Crystal, Symmetry, Case, Functional, Remark, K0 [GPa], experiment
tetragonal Zn4GeSi3Sb8, "P-4, tetragonal", -, MACE-MPA-0+D3(BJ) (machine-learned potential), -, 58, -
tetragonal InPd6Au intermetallic, "P4/mmm, tetragonal", -, SevenNet-0 (machine-learned potential), -, 145, -
trigonal HfZrNbN3 (hafnium zirconium niobium nitride), "P3m1, trigonal", -, PET-MAD-S 1.6 (machine-learned potential), -, 222, -
cubic Lu, "Fm-3m, cubic", -, PET-MAD-S 1.6 (machine-learned potential), -, 44, "Lu (hcp, P63/mmc): bulk modulus 47.6 GPa (300 K)"
body-centered cubic W, -, -, DFT (LDA), -, 345, bulk modulus 324 GPa
rhombohedral Al5NP4, "R3m, rhombohedral", -, MACE-MPA-0 (machine-learned potential), -, 101, -
rock-salt NbC, -, -, DFT (PBE), -, 301, bulk modulus 300 GPa (room-temperature experiment of Brown et al. 1966)
cubic HgTe, -, -, DFT (LDA), -, 47, bulk modulus 42.3 GPa (zincblende)
orthorhombic WMo3Ru12 intermetallic, "Pmm2, orthorhombic", -, PET-OMat-S (machine-learned potential), -, 251, -
trigonal In2GaP2As, "P3m1, trigonal", -, DFT (r2SCAN), -, 69, -
cubic AlF3 (aluminum fluoride), "Pm-3m, cubic", -, DFT (PBEsol), -, 131, "AlF3 (R-3c): bulk modulus 53.06 GPa (powder, 295 K, diamond-anvil X-ray diffraction)"
rhombohedral PbB2GeO6, "R-3, rhombohedral", -, MACE-MPA-0 (machine-learned potential), -, 120, -
BaSrZn2Ge2, P-6m2, -, MACE-MPA-0 (machine-learned potential), -, 43, -
W2Co3Ni3, Pmmm, -, PET-OMat-S (machine-learned potential), -, 248, -
rhombohedral YAlO3 (yttrium aluminum oxide), "R3, rhombohedral", -, MACE-MPA-0 (machine-learned potential), -, 151, YAlO3 (Pnma): bulk modulus 192 GPa
tetragonal BaSrAsCl, "P4/mmm, tetragonal", -, BLYP, -, 30, -
cubic perovskite RbNiF3, -, -, RPBE, -, 69, -
monoclinic Pb2LaPS6, "C2/m, monoclinic", -, PET-MAD-S 1.6 (machine-learned potential), -, 52, -
trigonal ScAl5N6 (scandium aluminum nitride), "P3m1, trigonal", -, PET-OMat-S (machine-learned potential), -, 178, -
trigonal Mg2SnS3 (magnesium tin sulfide), "P-3m1, trigonal", -, DFT (PBEsol), -, 71, -
InScAlN3, P3m1, -, PET-MAD-S 1.6 (machine-learned potential), -, 217, -
cubic MoTe2 (molybdenum telluride), "Pa-3, cubic", -, DFT (PBE), -, 82, "MoTe2 (P63/mmc): bulk modulus 39.4 GPa (by x-ray diffraction under pressure, on a powder)"
rhombohedral NaLiTa2O6 (sodium lithium tantalum oxide), "R32, rhombohedral", -, MACE-MPA-0 (machine-learned potential), -, 140, -
orthorhombic Ti2W5 intermetallic, "Fmmm, orthorhombic", -, PET-MAD-S 1.6 (machine-learned potential), -, 193, -
C3Si7, Imm2, -, SevenNet-0 (machine-learned potential), -, 135, -
trigonal WSi3C4, "P3m1, trigonal", -, GFN1-xTB (tight binding), doubtful: the cell is unstable against strain in DFT, 187, -
tetragonal FeNiSi4 (iron nickel silicide), "P4/mmm, tetragonal", -, DFT (PBEsol), -, 183, -
hexagonal CdS, -, -, DFT (PBE), -, 54, bulk modulus 62 GPa
Ag2Hg, P6/mmm, -, DFT (PBE), -, 74, -
cubic GeSi, "Fm-3m, cubic", -, CHGNet 0.3.0 (machine-learned potential), -, 98, -
ZnTlGaO4, R3m, on the lattice of ZnTlAlO4, SevenNet-l3i5+D3(BJ) (machine-learned potential), -, 179, -
tetragonal Zn2SSe, "P4/mmm, tetragonal", -, SevenNet-l3i5 (machine-learned potential), -, 79, -